{"compound": "manganese nickel cadmium antimonide (Mn2NiCdSb2)", "space_group": "No. 160", "method": "PET-OMat-S (machine-learned potential)", "E_form [eV per atom]": 0.11}
{"compound": "magnesium indium aluminum oxide (Mg2InAlO5)", "space_group": "No. 194", "method": "r²SCAN", "E_form [eV per atom]": -2.72}
{"compound": "silver gallium sulfide (AgGaS2)", "space_group": "No. 187", "method": "r²SCAN+rVV10", "remark": "doubtful: it includes the strain energy of another functional's geometry", "E_form [eV per atom]": -0.20, "experiment": "AgGaS2 (I-42d): formation enthalpy -302.8 kJ/mol (298 K, EMF)"}
{"compound": "Zr2Si3C5", "space_group": "No. 160", "method": "PET-MAD-S 1.6 (machine-learned potential)", "E_form [eV per atom]": -0.09}
{"compound": "Cr4C3N", "space_group": "No. 221", "method": "PBEsol", "remark": "not the ground state", "E_form [eV per atom]": -0.07}
{"compound": "intermetallic Ni3Ag3Sn2", "space_group": "No. 115", "method": "r²SCAN", "E_form [eV per atom]": 0.06}
{"compound": "TiReS2Te2", "space_group": "P-6m2", "method": "PBE+D3(BJ)", "E_form [eV per atom]": -0.59}
{"compound": "Co6BGe4", "space_group": "No. 194", "method": "PBE", "E_form [eV per atom]": -0.20}
{"compound": "strontium tin titanium oxide (SrSnTi2O6)", "space_group": "No. 123", "method": "PBE", "E_form [eV per atom]": -2.68}
{"compound": "wurtzite SiGe", "method": "rSCAN", "E_form [eV per atom]": 0.04}
{"compound": "gamma′-TiNi3", "method": "LDA", "E_form [eV per atom]": -0.52, "experiment": "TiNi3 (P63/mmc): formation enthalpy -169 kJ/mol (by direct synthesis calorimetry)"}
{"compound": "ScNi2VO6", "space_group": "P21/m", "method": "PBE+U", "E_form [eV per atom]": -2.16}
{"compound": "Cd3MgS2Se2", "space_group": "No. 35", "method": "r²SCAN+D3(BJ)", "E_form [eV per atom]": -0.98}
{"compound": "barium zinc arsenide (Ba2ZnAs2)", "space_group": "No. 72", "method": "PBE+D4", "remark": "doubtful: it includes the strain energy of another functional's geometry", "E_form [eV per atom]": -0.90}
{"compound": "MgZnSi2O6", "space_group": "Cm", "method": "r²SCAN", "remark": "doubtful: it includes the strain energy of another functional's geometry", "E_form [eV per atom]": -2.75}
{"compound": "manganese nickel tin germanide (Mn5NiSnGe)", "space_group": "No. 38", "method": "PBE", "E_form [eV per atom]": 0.02}
{"compound": "tin zinc oxide (SnZnO2)", "space_group": "No. 160", "method": "r²SCAN", "E_form [eV per atom]": -1.22}
{"compound": "bismuth scandium oxide (BiScO3)", "space_group": "No. 99", "method": "PBE", "E_form [eV per atom]": -2.29}
{"compound": "zirconium tin selenide (ZrSnSe4)", "space_group": "No. 82", "method": "PBE", "remark": "doubtful: it includes the strain energy of another functional's geometry", "E_form [eV per atom]": -0.63}
{"compound": "Sr4MnTaO8", "space_group": "Cmmm", "method": "PBE+U", "E_form [eV per atom]": -3.13}
{"compound": "calcium iron boride (Ca2Fe21B6)", "space_group": "No. 225", "method": "PBE", "E_form [eV per atom]": -0.07}
{"compound": "lithium hafnium tungsten oxide (Li2HfWO6)", "space_group": "No. 83", "method": "r²SCAN", "E_form [eV per atom]": -2.66}
{"compound": "tin zinc telluride (SnZnTe2)", "space_group": "No. 99", "method": "rev-vdW-DF2", "E_form [eV per atom]": -0.04}
{"compound": "sodium niobium oxide (Na3NbO8)", "space_group": "No. 121", "method": "PBEsol", "E_form [eV per atom]": -1.42}
{"compound": "tantalum niobium phosphide (TaNb3P4)", "space_group": "No. 25", "method": "PET-MAD-S 1.6 (machine-learned potential)", "E_form [eV per atom]": -0.87}
{"compound": "intermetallic LiAg2", "space_group": "No. 227", "method": "PBE", "E_form [eV per atom]": -0.10}
{"compound": "Pb5S2SeTe2", "space_group": "No. 160", "method": "rSCAN", "remark": "doubtful: it includes the strain energy of another functional's geometry", "E_form [eV per atom]": -0.43}
{"compound": "Ga3Se2S", "space_group": "No. 8", "method": "r²SCAN+rVV10", "remark": "doubtful: it includes the strain energy of another functional's geometry", "E_form [eV per atom]": -0.71}
{"compound": "zinc scandium aluminum oxide (Zn2ScAl3O8)", "space_group": "No. 8", "method": "MACE-MPA-0 (machine-learned potential)", "E_form [eV per atom]": -2.63}
{"compound": "Ge7Si5", "space_group": "P3m1", "method": "PBEsol", "E_form [eV per atom]": 0.03}
{"compound": "Cs4Sb3Br3", "space_group": "No. 8", "method": "PBEsol", "E_form [eV per atom]": -1.00}
{"compound": "Ge2BiSb3Se8", "space_group": "No. 160", "method": "PET-OMAD-S (machine-learned potential)", "remark": "doubtful: it includes the strain energy of another functional's geometry", "E_form [eV per atom]": -0.25}